* tetragonal Rh2CdIn (P4/mmm): AM05 volume 16.2 Å³/atom
* orthorhombic ordered AlP0.2As0.2Sb0.6 (Imm2), at 1 GPa: SCAN volume 25.7 Å³/atom
* baddeleyite-type NbNO: LDA volume 10.2 Å³/atom; vs experiment: volume = 10.65 Å³/atom (diffraction)
* tetragonal K2HfCl4Br2 (I4/m): GGA-PBEsol volume 29.2 Å³/atom
* rhombohedral ordered MgS0.2Se0.2Te0.6 (R3m), +1.6% uniaxial strain along [0001]: GGA-PBEsol volume 29.7 Å³/atom
* monoclinic SrCaTi2SnO8 (Cm): GGA-PBEsol volume 13.3 Å³/atom
* triclinic Cu2HgBrCl2I (P1), -0.8% biaxial strain in the (001) plane: PET-OMat-S (machine-learned potential) volume 28.4 Å³/atom
* tetragonal LiSr2NS (P4/mmm): r²SCAN volume 20.8 Å³/atom
* Z-phase TaCrN: OFR2 volume 10.9 Å³/atom
* trigonal Mg2ZnSSe2 (P3m1): GGA-PBEsol volume 23.7 Å³/atom
* orthorhombic Mg3Ir2Cu (Cmmm): r²SCAN volume 14.8 Å³/atom
* 3R-YCuO2: GGA-PBEsol volume 15.1 Å³/atom
* orthorhombic Mg3Y6CuNi2 (Cmmm): r²SCAN volume 23.9 Å³/atom
* Ba4SrAu2S7O (Cm): HSE06 volume 26.5 Å³/atom
* monoclinic TaInSeCl4 (C2): SevenNet-l3i5 (machine-learned potential) volume 33.1 Å³/atom
* cubic LiYAuAl (F-43m): MACE-MPA-0 (machine-learned potential) volume 19.0 Å³/atom